Computed values

With r2SCAN+rVV10, we obtain for Gd₃Ga₅O₁₂ garnet a calculated least direct gap of 4.05 eV. In the lab, it shows a band gap of 5.66 eV (single crystal, spectroscopic ellipsometry and transmittance).
With r2SCAN+rVV10, we obtain for ZrTe3O8 (Ia-3) a calculated band gap of 4.21 eV.
Calculations on europium (Eu) (Im-3m, no. 229) with LAK yield a longitudinal speed of sound of 2.42 km/s, a transverse speed of sound of 1.38 km/s and a Debye temperature of 122 K. In experiments on Eu (bcc, Im-3m), the Debye temperature is 127 K.
Calculations on Cr2N (P-31m) with MS2 (remark: in its own antiferromagnetic order) yield a magnetic moment of 0.00 μB/atom.
Calculations on EuIr2Si2 (I4/mmm) with r2SCAN+D4 (remark: in its own antiferromagnetic order) yield a magnetic moment of 0.00 μB/atom.
With DFT (r2SCAN), we obtain for tantalum pentachloride (TaCl₅) (C2/m, no. 12) a volume of 28.6 Å³/atom. Experiment gives TaCl5 (C2/m) a volume of 26.38 Å³/atom (193 K, diffraction).
With DFT (r2SCAN), we obtain for MoPt (Pmma) a cohesive energy of 5.98 eV per atom.
With DFT (r2SCAN), we obtain for iridium(III) sulfide (Ir₂S₃) (Pbcn, no. 60) a lattice constant a of 8.502 Å, a lattice constant b of 6.027 Å and a lattice constant c of 6.167 Å.
Calculations on Li₂ZnGe (F-43m, no. 216) with optB86b-vdW yield a lattice constant a of 6.120 Å. Experimentally, Li2ZnGe (F-43m) has a = 6.123 Å (cubic, single crystal, 298 K, single-crystal X-ray diffraction).
With SCAN, we obtain for Magnéli phase V₅O₉ a lattice constant a of 5.483 Å, a lattice constant b of 6.950 Å, a lattice constant c of 8.365 Å, a cell angle α of 69.87 degrees, a cell angle β of 74.90 degrees and a cell angle γ of 71.02 degrees. When it is measured, a = 5.467, b = 7.007 Å (X-ray diffraction, on the paper's own axes).
Calculations on cubic MnV₂O₄ with DFT-PBE yield a volume of 10.9 Å³/atom. In the lab, MnV2O4 (Fd-3m) shows a volume of 11.04 Å³/atom (diffraction).
Calculations on AlVTe₂O₈ (P2₁/c, no. 14) with LAK yield a calculated least direct gap of 3.15 eV. Experimentally, it has a band gap of 2.9 eV (UV-vis diffuse reflectance).
With r2SCAN+U+rVV10, we obtain for orthorhombic copper germanate a volume of 11.6 Å³/atom. Measurements on it find a volume of 11.95 Å³/atom (diffraction).
Calculations on phosphoric acid (H₃PO₄) (P2₁/c, no. 14) with PBE0 yield a calculated least direct gap of 8.62 eV.
Calculations on manganese germanium diphosphide (MnGeP₂) (I-42d, no. 122) with rev-vdW-DF2 yield a formation energy of -0.07 eV/atom.
Calculations on Ag5SbS4 (Cmc21) with r2SCAN+rVV10 yield a volume of 20.6 Å³/atom. Experiment gives Ag5SbS4 (Cmc21) a volume of 20.87 Å³/atom (diffraction).